Benchmark for BeCu (Pm-3m)

Lattice constant a
- calculated, r2SCAN meta-GGA: 2.672 Å
- expt.: 2.69 Å (B2 (CsCl type))
- expt.: 2.703 Å (CsCl type (B2))
- expt.: 2.71 Å (γ cP2)
- expt.: 2.695 Å (CsCl type)

Volume
- calculated, DFT (PBE): 9.78 Å³/atom
- calculated, r2SCAN meta-GGA: 9.55 Å³/atom
- calculated, DFT (PBEsol): 9.438 Å³/atom
- calculated, revTPSS: 9.45 Å³/atom
- calculated, TM: 9.417 Å³/atom
- calculated, r²SCAN+rVV10: 9.48 Å³/atom
- calculated, PET-OMAD-S (machine-learned potential): 9.466 Å³/atom
- expt.: 9.82 Å³/atom (diffraction)